Computed values

formula, symmetry, system, lab value, method, cell volume per atom [Å³/atom]
wurtzite indium(III) antimonide, P6_3mc, -, InSb (F-43m): volume = 34.12 Å³/atom (diffraction), r²SCAN, 35.2
As4 Ba3 Cu2 Mg2, P-3m1, -, -, r²SCAN, 25.9
V2MoSn, Ama2, -1.5% biaxial strain in the (010) plane, -, PET-OMat-S (machine-learned potential), 15.5
Fe7 Ni1, Pmmm, biaxially strained by -0.75% in the (001) plane, -, MACE-MPA-0 (machine-learned potential), 11.7